DFT results

According to HSE06 hybrid DFT, ScIn3N4 in Cm has a theoretical direct gap Eg^dir of 1.70 eV and a theoretical electronic band gap Eg with SOC included of 1.70 eV. At the r2SCAN meta-GGA level, Ba4YAu7F32 in P1 (no spin) shows a theoretical direct gap Eg^dir of 2.76 eV. At the r2SCAN+U+rVV10 level, Li4Ni3Ti5O16 in P1 shows a theoretical direct gap Eg^dir of 0.94 eV. At the HSE06 hybrid DFT level, barium pyrovanadate in P-1 shows a theoretical direct gap Eg^dir of 5.28 eV, a density of 4.42 g/cm3 and a signed distance to the hull of all other phases (positive above) of -21 meV/atom. As measured, it has a band gap of 3.09 eV (powder, UV-visible absorption edge). According to HSE06 hybrid DFT, Ba7Sn(BO3)6 in R-3 has a theoretical direct gap Eg^dir of 5.50 eV. According to HSE06 hybrid DFT, lithium thioantimonate in Pmn2_1 has a theoretical direct gap Eg^dir of 3.48 eV, a theoretical electronic band gap Eg with SOC included of 3.40 eV, a density of 2.56 g/cm3 and a signed distance to the hull of all other phases (positive above) of -34 meV/atom. At the r2SCANh level, CuBS2 in I-42d shows a theoretical direct gap Eg^dir of 2.60 eV, a density of 4.09 g/cm3 and a signed distance to the hull of all other phases (positive above) of -47 meV/atom. When it is measured, the optical gap is 3.61 eV (at an unstated temperature, by diffuse reflectance, on a powder). At the HSE06 hybrid DFT level, In3AsSe3 in Cm shows a theoretical direct gap Eg^dir of 0.92 eV and a theoretical electronic band gap Eg with SOC included of 0.89 eV. According to HSE06 hybrid DFT, Na3B5O8S in P2_1/c has a theoretical direct gap Eg^dir of 5.28 eV. According to HSE06 hybrid DFT, MgGeTeO6 in P4_2nm has a theoretical direct gap Eg^dir of 3.15 eV. According to HSE06 hybrid DFT, zinc-blende LiF in F-43m has a theoretical direct gap Eg^dir of 10.10 eV. Experimentally, LiF (Fm-3m) has an optical gap of 12.61 eV (at an unstated temperature). According to HSE06 hybrid DFT, Ga4SnSb2Te in I-42m has a theoretical direct gap Eg^dir of 0.67 eV and a theoretical electronic band gap Eg with SOC included of 0.45 eV. According to HSE06 hybrid DFT, chalcopyrite magnesium silicon arsenide has a theoretical direct gap Eg^dir of 1.76 eV and a theoretical electronic band gap Eg with SOC included of 1.72 eV. When it is measured, the band gap is 1.83 eV. According to HSE06 hybrid DFT, HgGa4As4S in R3m has a theoretical direct gap Eg^dir of 1.15 eV and a theoretical electronic band gap Eg with SOC included of 1.04 eV. At the HSE06 hybrid DFT level, Ho2SiBr2 in R-3m (remark: 4f levels left out) shows a theoretical direct gap Eg^dir of 0.82 eV. According to HSE06 hybrid DFT, beryllium sulfate in I-4 has a theoretical direct gap Eg^dir of 9.52 eV.